Computed values

We ran r2SCAN on ScGaAl2N4 (R3m) and found that its average volume per atom is 11.7 Å^3/atom.
When Sc4 Zn1 Zr1 (P4/mmm, No. 123) is calculated with PBEsol, the average volume per atom is 21.6 Å^3/atom.
When Al1 N3 Sc1 Y1 (C2/m, No. 12) is calculated with HSE06, the average volume per atom is 11.4 Å^3/atom.
We ran TM on Ba1 Nb2 O6 Sr1 (Fm-3m, No. 225) (at 2.5 gigapascals) and found that its average volume per atom is 13.3 Å^3/atom.
When P1 Se1 Zr1 (Immm, No. 71) is calculated with optB88-vdW, the average volume per atom is 19.7 Å^3/atom.
We ran HSE06 on Cl6 Ge1 Rb1 Sc1 (P312, No. 149) ((10-10) plane strained biaxially by -2.25%) and found that its average volume per atom is 31.5 Å^3/atom.
When CaSnTe2 (P4/mmm) is calculated with PBEsol, the average volume per atom is 31.3 Å^3/atom.
We ran r2SCAN on Ag2 Cu1 Ru1 (I-4m2, No. 119) and found that its average volume per atom is 15.2 Å^3/atom.
When Al1 Mo1 Ni6 (P4/mmm, No. 123) is calculated with EAM (force field), the average volume per atom is 11.9 Å^3/atom.
When silver hexafluorophosphate (Fm-3m, No. 225) is calculated with vdW-DF3-opt1, the average volume per atom is 16.7 Å^3/atom.
When SrMgO2 (P4/nmm) is calculated with MS2, the average volume per atom is 13.7 Å^3/atom.
We ran r²SCAN+D3(BJ) on indium monosulfide (C2/m, No. 12) and found that its average volume per atom is 26.5 Å^3/atom. Measurements on InS (Pnnm) find a volume of 23.29 Å³/atom (diffraction).